Calculated properties

ZnTiB2O6 in #148 by r2SCAN, of the electrons alone → linear birefringence 0.147, refraction index 2.107
rhombohedral FeF3 in #167 by r2SCAN+U → mean atomic volume 12.8 Å³/atom [experiment: volume 12.98 Å³/atom (diffraction)]
K4O3 in #140 by r2SCAN meta-GGA → net spin moment 0.00 μB/atom
Zr3LiSbTe3 in #11 by r2SCAN+rVV10 → transport spin polarization (negative if minority spins dominate) 0.0 %, rms electron velocity at the Fermi level 2.73 10⁵ m/s, min. plasma freq. over all directions 1.22 eV, resistivity–mean free path product 84.7 10⁻¹⁶ Ω m², product of bulk resistivity and mean free path along the most favourable axis 75.2 10⁻¹⁶ Ω m², resistivity times electron mean free path along the axis where the product is largest 90.9 10⁻¹⁶ Ω m²
antiferroelectric NaCN in #59 by r2SCAN meta-GGA (remark: without LO-TO splitting) → highest phonon wavenumber at q = 0 (without LO–TO splitting) 2153 cm⁻¹
AcTiSi3 in P63/mmc by phonons alone in r2SCAN, at 300 K → mean free path of conduction electrons at 300 K with the r2SCAN meta-GGA 12.5 nm
half-Heusler NiYSb by r2SCAN+rVV10 → electron effective mass m* 0.68 m0
BaGeP2O8 in #12, temperature: 300 by Boltzmann equation in PET-MAD, on a structure that the potential relaxed and DFT didn't → fractional contribution of the wave-like channel to κph at T = 300 K from the BTE using a machine-learning potential (MLP) 7 %, 4-phonon scattering normalised by total scattering for heat-transporting modes at 300 K (phonon Boltzmann equation, MLFF) 10 %, mean free path above which phonons carry half of the heat at 300 K (Boltzmann transport, machine-learned potential) 8.0 nm